Simulation summary

ordered Cd₀.₂₅Zn₀.₇₅O (Cm) (under biaxial strain of +2.4% in the (001) plane) was studied in PET-OMat-S (machine-learned potential), where its strain energy per atom equals 6.962 meV atom⁻¹ and its average in-plane stress (tensile positive) equals 3.361 GPa. A free-standing 2D crystal of ordered InSe₀.₅S₀.₅ was studied in revPBE+D3(BJ) (remark: doubtful), where its EA equals 4.40 eV. Within GGA-PBEsol, CHf₂N₄Ti₃ (R3̄m) is found to have a formation energy per atom of -1.74 eV/atom. CHf₅N₄ (R3̄m) (under biaxial strain of -1.5% in the (0001) plane) was studied in GGA-PBE, where its unit-cell parameter a equals 3.176 Å, its c-axis length equals 39.94 Å, its theoretical density equals 13.71 g/cm3, its average distance from each atom to its closest neighbor equals 2.255 Å, its minimum distance from Hf to its nearest neighbors equals 2.250 Å and its largest Hf–ligand distance in the first coordination shell equals 2.304 Å. Within DFT-LDA, Ge3Si (P-6m2) is found to have an atomic volume of 21.8 A^3/atom. Ba2BiTaO6 (R-3) (-1% biaxial strain in the (0001) plane) was studied in GGA-PBEsol, where its directional harmonic mean hole mass ⟨1/m_h*⟩⁻¹ equals 0.412 m_0. Within GGA-PBE, orthorhombic Sr2Si (Pnma) (+1.5% biaxial strain in the (010) plane, other dimensions held) is found to have a calculated direct gap E_g,dir of 0.375 eV. double perovskite LiO₆ReSr₂ (Fm3̄m) (ε_[111] = +2%, uniaxial) was studied in GGA-PBEsol, where its atomic volume equals 12.0 A^3/atom. C₂SiTi (P3m1) was studied in PET-MAD-S 1.6 (machine-learned potential), where its incompressibility equals 183 GPa. Within PBE+D3(BJ), Sb2AsPF (C2/m) (-1% biaxial strain in the (001) plane) is found to have a density of states within about 0.2 eV of the Fermi energy of 0.163 states/eV per atom, a strain energy per atom of 1.244 meV atom⁻¹ and an average in-plane stress (tensile positive) of -0.884 GPa. alpha-OSn (under biaxial strain of +1.2% in the (001) plane) was studied in rev-vdW-DF2, where its lowest Γ-point phonon frequency excluding acoustic modes (imaginary reported as negative) equals 108.7 cm-1. ordered Mo₀.₅W₀.₅Te₂ (C2/m) was studied in rev-vdW-DF2, where its unit-cell parameter a equals 28.82 Å, its b equals 3.536 Å, its c-axis length equals 6.125 Å, its theoretical density equals 8.606 g/cm3, its average distance from each atom to its closest neighbor equals 2.733 Å and its lattice angle β of the conventional cell equals 102.3 °. ordered MoS₀.₅Se₁.₅ (P3m1) (applied [11̄00]–[112̄0] shear of +1.5%) was studied in DFT-LDA (remark: doubtful), where its electron effective mass m* equals 0.53 m_0. demicheleite-(Cl) (BiClS) (Pnma) (under biaxial strain of -1% in the (001) plane) was studied in PBE+D3(BJ), where its directional harmonic mean hole mass ⟨1/m_h*⟩⁻¹ equals 0.787 m_0, its strain energy per atom equals 0.646 meV atom⁻¹ and its average in-plane stress (tensile positive) equals -0.378 GPa. zinc-blende InSb (F-43m) was studied in GGA-PBEsol, where its atomic volume equals 34.5 A^3/atom. In experiments on it, the volume is 33.85 Å³/atom (diffraction). Within GGA-PBE, ordered Ta₀.₅Nb₀.₅HfSi₂ (Pmmm) is found to have a density of states within about 0.2 eV of the Fermi energy of 0.498 states/eV per atom. Within GGA-PBEsol, BaIPZr (R3m) (under biaxial strain of -2.4% in the (101̄0) plane) (remark: doubtful) is found to have a density of states within about 0.2 eV of the Fermi energy of 0.334 states/eV per atom. Within rev-vdW-DF2, MnPS₃ (C2/m) is found to have an atomic volume of 19.9 A^3/atom. ordered Ge₀.₅Si₄.₅C (Pm) (ε_[100] = +2%, uniaxial) was studied in GGA-PBEsol, where its calculated energy band gap equals 0.00 eV. Within DFT-LDA, MoTa (Cmmm) is found to have a theoretical density of 14.39 g/cm3, an average distance from each atom to its closest neighbor of 2.718 Å, a unit-cell parameter a of 3.174 Å, a b of 4.562 Å, a c-axis length of 4.414 Å and an average distance from the Mo site to its 8 nearest neighbors of 2.748 Å. Within GGA-PBE, Ge₃Hf₃N₈ (R3) is found to have a calculated energy band gap of 1.13 eV. Within GGA-PBE, ScBiO3 (R32) is found to have a directional harmonic mean hole mass ⟨1/m_h*⟩⁻¹ of 0.821 m_0. Within GW (G0W0 from LDA), Li₂O (Pn3̄m) is found to have a calculated energy band gap of 4.75 eV. Experimentally, Li2O (Fm-3m) has a band gap of 8.0 eV. Ga5P2As2Sb (Imm2) (on the lattice of Al5P2As2Sb) was studied in r²SCAN, where its calculated energy band gap equals 0.82 eV.